DFT results

Calculations on CoNiCuAl₂ in P3m1 (shear strain of +1.5% between the [0001] and [11̄00] directions) with HSE06 (remark: without LO-TO splitting) yield a highest optical phonon frequency at Γ of 393 cm⁻¹.
Calculations on NbB₄ in C2/m with LDA yield a DOS within ~0.4 eV of EF of 0.279 states/eV per atom.
With PBEsol, we obtain for ScAgSnS₃ in Cmc2₁ an electron effective mass of 0.40 m_e.
Calculations on Sr2Ag3In in Cm (at 2 GPa) with r2SCAN yield a longest Ag bond length in the first coordination shell of 3.571 Å and a dilatation ΔV/V of -4.146 %.
With PET-MAD-S 1.6 (machine-learned potential), we obtain for ordered In₀.₄Ga₀.₆Sb in R3m a C44 of 21.81 GPa, a polycrystalline Poisson's ratio ν (Hill average) of 0.268, a theoretical Vickers hardness (Hv, empirical model) of 3.679 GPa, an aggregate compressional wave velocity VP of 3.725 km s⁻¹, a transverse acoustic velocity vT in polycrystalline form of 2.096 km s⁻¹ and a ΘD (elastic) of 220.1 K.
With r²SCAN+D3(BJ), we obtain for ordered Mg₀.₅Cd₀.₂₅Zn₀.₂₅Se in P4̄m2 ((110)-plane biaxial strain: +2%) a mean high-frequency relative permittivity of 5.227 and a long-wavelength index of refraction (isotropic average) of 2.286.
With r2SCAN, we obtain for ordered Sr₀.₅Ca₀.₅W₀.₅Mo₀.₅O₄ in I4̄ an average volume per atom of 14 Å³/atom.
With TASK, we obtain for NbN in I41md (-2.4% biaxial strain in the (001) plane) a calculated minimum direct band gap of 1.125 eV.
With r2SCAN, we obtain for NbCrCo in Imma a DOS within ~0.2 eV of EF of 1.254 states/eV per atom.
Calculations on LiZnAsO₄ in I4̄ with PBEsol yield a total (electronic + ionic) dielectric constant of 6.
When BaTiO3 (R3m) at ambient pressure is measured, the volume is 12.84 Å³/atom (diffraction). Calculations on rhombohedral BaTiO₃ (at a pressure of 4 GPa) with LDA yield an average volume per atom of 12 Å³/atom.
Calculations on BN in Fmm2 (at a pressure of 1 GPa) with rev-vdW-DF2 yield a lowest zone-center optical phonon frequency (negative if imaginary) of 739.1 cm⁻¹.
With r2SCAN, we obtain for InGe₂NbO₈ in I4̄m2 (remark: without LO-TO splitting) a highest optical phonon frequency at Γ of 909 cm⁻¹.
With r2SCAN, we obtain for NaPbIrH6 in P3m1 (remark: without LO-TO splitting) a highest optical phonon frequency at Γ of 2067 cm⁻¹.
With optB88-vdW, we obtain for ordered Cs₀.₅K₀.₅AgO₂ in C2 ((001)-plane biaxial strain: -3%) a calculated E_gap of 1.4 eV.
Calculations on Ti₃RePd₂ in P4/mmm (at the lattice parameters of Ti₃ReNi₂) with r2SCAN yield an average nearest-neighbor distance of 2.606 Å and an average of the 14 shortest interatomic distances from the Pd site of 2.810 Å.
Calculations on Rh2PtSn in P4/mmm with PBEsol+DMFT yield a maximum dynamically screened moment of a d shell in the paramagnetic state of 0.086 Bohr magnetons, a largest unscreened (instantaneous) d-shell local moment of 1.219 Bohr magnetons and a quasiparticle mass renormalization of 1.122.
With r2SCAN, we obtain for B₃NP₂ in Imm2 (+3.6% uniaxial strain parallel to [001]) (remark: without LO-TO splitting) a highest optical phonon frequency at Γ of 934 cm⁻¹.
Calculations on CaTl₂GeSe₄ in I4̄2m with BEEF-vdW (remark: without LO-TO splitting) yield a highest optical phonon frequency at Γ of 249 cm⁻¹.
With PBEsol, we obtain for La₅YAu₄Ag₂ in I4mm a C33 of 88.81 GPa, a C44 of 21.24 GPa, a polycrystalline Poisson's ratio ν (Hill average) of 0.375, an aggregate compressional wave velocity VP of 3.154 km s⁻¹, a transverse acoustic velocity vT in polycrystalline form of 1.409 km s⁻¹ and a ΘD (elastic) of 161.1 K.
Calculations on ordered Sn₁.₅Si₁.₅Pb in Amm2 with PBEsol yield an average volume per atom of 30 Å³/atom.
With TASK, we obtain for AlB₂PAs₂ in Imm2 (at a pressure of 10 GPa) a calculated E_gap of 1.0 eV.
Calculations on HfNbMo₂ in Pm with PET-OMat-S (machine-learned potential) yield a bulk modulus K of 176 GPa.
Calculations on SrTa2S4O2 in C2 with r²SCAN+D3(BJ) (remark: doubtful: it includes the strain energy of another functional's geometry) yield a mixing energy relative to SrTa₂O₆ and SrTa₂S₆ in the P3̄1m structure of -8.342 meV atom⁻¹.
With LDA, we obtain for Rb₂MnI₄ in I4/mmm ((001)-plane biaxial strain: -1.5%) a largest on-site spin moment of 4.626 Bohr magnetons.
With HSE06, we obtain for ordered Mg₀.₅Hg₀.₅O in R3̄m a calculated E_gap of 3.3 eV.
Calculations on Pb₅SnS₅Se in P3m1 with PBEsol yield a bulk modulus K of 58 GPa.
Calculations on CaAgRhH₆ in F4̄3m (+0.75% uniaxial strain parallel to [001]) with PET-OMat-S (machine-learned potential) yield an average volume per atom of 10 Å³/atom.
Calculations on Ga₅Sb₃Se₃ in Pmm2 with r²SCAN+SOC yield an average volume per atom of 28 Å³/atom.
With PBEsol, we obtain for hexagonal Al₄SiC₄ (+1.5% biaxial strain parallel to (0001), zero out-of-plane strain) a lowest zone-center optical phonon frequency (negative if imaginary) of 80.53 cm⁻¹.
With PET-MAD-S 1.6 (machine-learned potential), we obtain for TiMoN₂ in Pnnm a lowest zone-center optical phonon frequency (negative if imaginary) of -161.6 cm⁻¹.
Calculations on SrMgAu₂Sn₂ in P3̄m1 with optPBE-vdW yield a DOS within ~0.2 eV of EF of 0.377 states/eV per atom.